Simulation summary

At the r2SCAN level, an atomically thin sheet of SnO shows a conduction-band effective mass of 0.96 m₀.

At the r2SCAN level, ordered Sn0.25Si0.75S2 (C2) (+3.6% shear strain between [010] and [001]) shows a conduction-band effective mass of 0.65 m₀.

At the r2SCAN level, MgCd2S3 (P63mc) shows a conduction-band effective mass of 0.19 m₀.

At the PBEsol level, ScTaO4 (Pc) (at 6 GPa) shows a conduction-band effective mass of 1.30 m₀.

According to optB88-vdW, GaAl2As3 (Imm2) has a conduction-band effective mass of 0.09 m₀.

According to r2SCAN, Ti2Si3C5 (R3m) (-1.2% biaxial strain in the (0001) plane) (remark: doubtful) has a conduction-band effective mass of 0.75 m₀.

At the r2SCAN level, ScAlN2 (R-3m) (+3% uniaxial strain along [11-20], other dimensions held) (remark: doubtful) shows a conduction-band effective mass of 0.40 m₀.

At the LDA level, ordered CdS0.125Se0.875 (Pm) (+1.5% shear strain between [100] and [010]) shows a conduction-band effective mass of 0.05 m₀.

According to optB88-vdW, ordered AlTe0.5Se0.5 (R3m) (remark: doubtful) has a conduction-band effective mass of 0.44 m₀.

According to r2SCAN, Mg2PCl (R3m) has a conduction-band effective mass of 0.26 m₀.

According to LDA (VWN), PbSc2Te4 (R-3m) has a conduction-band effective mass of 1.54 m₀.

At the PBEsol level, MgTiO3 (P4mm) (remark: doubtful) shows a conduction-band effective mass of 0.94 m₀.

According to PBE+D3(BJ), an atomically thin sheet of MgSnBr6 (remark: doubtful) has a conduction-band effective mass of 1.73 m₀.

According to AM05, Ge2N2O (Cmc21) (-3% biaxial strain in the (010) plane, other dimensions held) has a conduction-band effective mass of 0.33 m₀.

At the PBE+D3 level, ordered Mg0.5Hg0.5Br2 (P-4m2) shows a conduction-band effective mass of 0.43 m₀.

According to PBEsol, half-Heusler TiCoSb (at 2 GPa) has a conduction-band effective mass of 2.04 m₀.

At the rev-vdW-DF2 level, Ge2O3 (Cmcm) shows a conduction-band effective mass of 0.83 m₀.

According to PBE, Zn4SbB3O10 (Cm) (on the lattice of Cd4SbB3O10) has a conduction-band effective mass of 0.95 m₀.

At the PBE level, LiMnO2 (P2/c) (at 2 GPa) shows a conduction-band effective mass of 1.66 m₀.

Measurements on BaO (phase not stated) find an electron mass of 0.59 m_e (600 K, Hall mobility). At the LDA level, BaO (P4/nmm) shows a conduction-band effective mass of 0.70 m₀.

At the LDA level, InAlSb2 (P3m1) (-1.5% biaxial strain in the (0001) plane) shows a conduction-band effective mass of 0.03 m₀.

At the r2SCAN level, HgZn5S4Se2 (Cm) (+1% biaxial strain in the (001) plane) shows a conduction-band effective mass of 0.15 m₀.

According to PBE, BaSrTi2O6 (Fm-3m) has a conduction-band effective mass of 0.59 m₀.

According to PBEsol, LiCuFBr (P3m1) (remark: doubtful: the gap is so narrow that the bands may be inverted) has a conduction-band effective mass of 0.35 m₀.

At the r2SCAN level, K2VNbO6 (Fm-3m) (remark: doubtful) shows a conduction-band effective mass of 0.43 m₀.

As measured, InSe (phase not stated) has an electron mass of 0.143 m_e. At the PBEsol+D3(BJ) level, monoclinic InSe (C2/m) (remark: doubtful) shows a conduction-band effective mass of 0.20 m₀.

Experiment gives CdGa2S4 (I-4) an electron mass of 0.19 m_e (single crystal, in the basal plane, 10 K, analysis of measured exciton spectra). At the SCAN level, defect chalcopyrite CdGa2S4 (I-4) shows a conduction-band effective mass of 0.23 m₀.

At the rev-vdW-DF2 level, WMo3S4Te4 (Pm) (-3% biaxial strain in the (001) plane) (remark: doubtful) shows a conduction-band effective mass of 0.51 m₀.

According to PBE+D3(BJ), ordered HfS0.5Se1.5 (P3m1) (remark: doubtful: the gap is so narrow that the bands may be inverted) has a conduction-band effective mass of 0.44 m₀.

At the r2SCAN+D3(BJ) level, Cd3Al2SnO8 (Cm) shows a conduction-band effective mass of 0.27 m₀.

According to PBEsol, CaSrTi2O6 (P4mm) (remark: doubtful) has a conduction-band effective mass of 0.64 m₀.

When BaSnO3 (Pm-3m) is measured, the electron mass is 0.35 m_e (film, 9e+19 carriers per cm³, La-doped, heteroepitaxial on SrTiO3, IR spectroscopy). At the LDA+U level, BaSnO3 (I4/m) (on the lattice of BaTiO3) shows a conduction-band effective mass of 0.33 m₀.